Calculated properties

HSE predicts that O2 Te1 (Fdd2) has a theoretical smallest valence-to-conduction band separation at the same k-point of 5.24 eV, a theoretical band-gap energy (incl. SOC) of 4.42 eV, a density of 5.38 g/cm³ and an energy relative to competing phases of 33 meV/atom. Experimentally, O2 Te1 (alpha-O2 Te1 (paratellurite), P41212) has a smallest direct gap of 3.79 eV (powder, diffuse reflectance spectroscopy). Experimentally, O2 Te1 (amorphous) has an optical gap of 3.79 eV (bulk glass). Experimentally, O2 Te1 (tetragonal, P41212) has a density of 6.018 g/cm³ (298 K, X-ray density).
phonons alone in PBEsol, with the spins held in order, at 300 K gives Fe2 Ga1 (Cmmm) a phonon-limited electrical resistivity at 300 K of 17.38 μΩ cm and a phonon-limited electron MFP at 300 K of 12.8 nm.
HSE predicts that Al1 Ba1 O12 Si2 Ta2 Tl1 (P2$_1$2$_1$2$_1$) has a theoretical smallest valence-to-conduction band separation at the same k-point of 5.49 eV and a theoretical band-gap energy (incl. SOC) of 5.33 eV.
r2SCAN+U gives In2 Mn1 O4(311) surface (Fd$\bar{3}$m) (remark: may be polar) an E$_{surf}$ of 1.39 J m-2.
DD-RSH-CAM with spin-orbit coupling predicts that AgCdBS3 (Cc) has a theoretical electronic band gap of 2.92 eV.
r²SCAN gives S2 Tm3 (P$\bar{3}$m1) a mean atomic volume of 22.5 Å³/atom.
r²SCAN gives TcRuB4 (Pmmn) (spin-orbit: if heavy) an electrical resistivity of a square nanowire 8 nm wide at 300 K (r2SCAN, with any SOC correction) of 11.2 μΩ cm.
Boltzmann equation in PET-MAD, on a structure that the potential relaxed and DFT didn't gives Al1 O4 Si1 Tl1 (R3c) (temperature: 300) an average lattice thermal conductivity at 300 K from the Boltzmann transport equation with a machine-learned potential of 1.46 W m-1 K-1, a lattice thermal conductivity along the most conductive direction at 300 K from the Boltzmann transport equation with a machine-learned potential of 1.50 W m-1 K-1, a lattice thermal conductivity along the least conductive direction at 300 K (BTE, machine-learned potential) of 1.40 W m-1 K-1, a ratio of largest to smallest principal lattice thermal conductivity at 300 K from the phonon Boltzmann equation with a machine-learnt potential of 1.07, an average isotopically pure lattice thermal conductivity at 300 K (BTE, machine-learning potential) of 1.47 W m-1 K-1 and an average fractional linewidth Γ/ω at T = 300 K from the phonon BTE with an ML potential of 3.99 %.
r2SCAN+D4 predicts that I8 Li7 (C2/m) has a static dielectric constant ε$_0$ of 17.3.
r2SCAN+rVV10 predicts that Al1 Bi2 Cs3(60$\bar{5}$) surface (C2/m) has an E$_{surf}$ of 0.24 J m-2.
GGA-PBEsol predicts that CaScAu2 (Fm-3m) has a density of 9.70 g/cm³ and a density of states at the Fermi energy of 0.69 per eV per atom.
r2SCAN with independent particles and HSE06's gap gives 4H-GaN (P6$_3$mc) a V-number of 20.4, a polarization anisotropy of the absorption onset of 0.01 eV, an electronic contribution to the relative permittivity at the independent-particle level of 4.98, a photovoltaic efficiency limit for an absorber thickness of 500 nm of 3.3 % and an optical absorption coefficient α at 589 nm of 0.00 per μm. In the lab, GaN (hexagonal, P63mc) shows an electronic permittivity of 5.35 (298 K).